Benchmark for RbNa2Mn3(P2O7)2Cl (C2/c)

Volume: calculated: r2SCAN+U 13.38 Å³/atom | experiment: 13.37 Å³/atom (293 K, diffraction)